{"compound": "BaH2TeO2F4", "space_group": "Pmn21", "system": "(100) surface, 12.3 Å film", "method": "PBEsol", "calculated lowest direct bandgap [eV]": 4.701, "experiment": "bulk BaH2TeO2F4 (Pmn21): optical gap 5.9 eV"}
{"compound": "NaCsTe", "space_group": "P4/nmm", "method": "HSE06", "calculated lowest direct bandgap [eV]": 2.889}
{"compound": "RhBr3", "space_group": "C2/m", "system": "sheet, 3 layers", "method": "HISS", "calculated lowest direct bandgap [eV]": 3.431}
{"compound": "CuYS₂ (112̄0) surface", "space_group": "P3m1", "system": "film thickness 5.8 Å", "method": "GW (G₀W₀@PBE)", "calculated lowest direct bandgap [eV]": 2.863}
{"compound": "CaSnO₃ (calcium metastannate)", "space_group": "R3̄", "system": "(101̄1) slab, film thickness 4.5 Å", "method": "r2SCAN+rVV10+SOC", "calculated lowest direct bandgap [eV]": 3.133}
{"compound": "Cu₂SiSeTe₂ (100) surface", "space_group": "Cmc2₁", "system": "film thickness 12.2 Å", "method": "HLE17", "calculated lowest direct bandgap [eV]": 0.918}
{"compound": "Zn₃Hg₂Se₃Te₂ (112̄0) surface", "space_group": "R3m", "system": "film thickness 6.3 Å", "method": "HSE06", "calculated lowest direct bandgap [eV]": 2.030}
{"compound": "BaAg2GeS4", "space_group": "I222", "system": "(001) surface, 15.9 Å film", "method": "GLLB-SC", "calculated lowest direct bandgap [eV]": 2.102}
{"compound": "HgSbTeI (010) surface", "space_group": "Cm", "system": "film thickness 4.2 Å", "method": "HSE06", "calculated lowest direct bandgap [eV]": 2.465}
{"compound": "CdI2-type SiS2", "space_group": "P-3m1", "system": "sheet, 2 layers", "method": "r2SCAN+rVV10", "calculated lowest direct bandgap [eV]": 2.347}
{"compound": "MgI₂ (magnesium diiodide)", "space_group": "P3m1", "method": "r2SCAN+D3(BJ)", "calculated lowest direct bandgap [eV]": 4.552}
{"compound": "Cd2HgTe3", "space_group": "Pmn21", "method": "HSE06", "calculated lowest direct bandgap [eV]": 0.852}
{"compound": "Zn₃CdMgTe₅ (100) surface", "space_group": "Imm2", "system": "film thickness 8.8 Å", "method": "PBEsol", "calculated lowest direct bandgap [eV]": 1.748}
{"compound": "MoSc₂O₆ (001) surface", "space_group": "P4₂/mnm", "system": "film thickness 9.3 Å", "method": "HISS", "calculated lowest direct bandgap [eV]": 3.794}
{"compound": "ilmenite-type magnesium metagermanate (101̄1) surface", "space_group": "R3̄", "system": "film thickness 4.1 Å", "method": "HSE06", "calculated lowest direct bandgap [eV]": 4.726, "experiment": "bulk MgGeO3 (Pbca): optical gap 5.68 eV (polycrystal, 295 K, diffuse reflectance)"}
{"compound": "Na₃Rb₂Br₅ (010) surface", "space_group": "C2/m", "system": "film thickness 8.9 Å", "method": "HSE12s", "calculated lowest direct bandgap [eV]": 4.657}